Calculated properties

MACE-MPA-0+D3(BJ) (machine-learned potential) gives stannite copper zinc tin sulphide a formation energy of -0.52 eV per atom. As measured, Cu2ZnSnS4 (I-4) has a formation enthalpy of -468 kJ/mol, or -0.606 eV per atom (at 298 K, by reaction calorimetry from simple sulphides).

PET-MAD-S 1.6 (machine-learned potential) gives Nb₂VN₃ (P-6m2, hexagonal) a formation energy of -1.32 eV per atom.

DFT (PBE) predicts that Ag2GaAlO4 (P-3m1) has a formation energy of -1.60 eV per atom.

PET-OMat-S (machine-learned potential) gives BaSrSi₄ (P-3m1, trigonal) a formation energy of -0.34 eV per atom.

RPBE gives Hf₃NbO₈ (P4/mmm, tetragonal) (remark: doubtful: it includes the strain energy of another functional's geometry) a formation energy of -2.91 eV per atom.

DFT (PBEsol) gives lanthanum orthotantalate (P-4m2, tetragonal) a formation energy of -3.02 eV per atom.

PBEsol+D3 predicts that GaB2N3 (P-6m2) (remark: doubtful: it includes the strain energy of another functional's geometry) has a formation energy of -0.23 eV per atom.

SevenNet-l3i5 (machine-learned potential) gives NiIrGe (P4/nmm, tetragonal) a formation energy of -0.28 eV per atom.

DFT-LDA gives CdZnSn4O10 (Amm2) a formation energy of -1.66 eV per atom.

DFT (PBE) predicts that TaNbS₅ (Amm2, orthorhombic) has a formation energy of -0.65 eV per atom.

DFT-LDA predicts that 3C-carborundum (remark: doubtful: it includes the strain energy of another functional's geometry) has a formation energy of -0.29 eV per atom. As measured, it has a formation enthalpy of -65.3 kJ/mol (cubic, beta, 298.15 K).

DFT (PBE) gives PbSnAs₂ (R3m, rhombohedral) a formation energy of 0.09 eV per atom.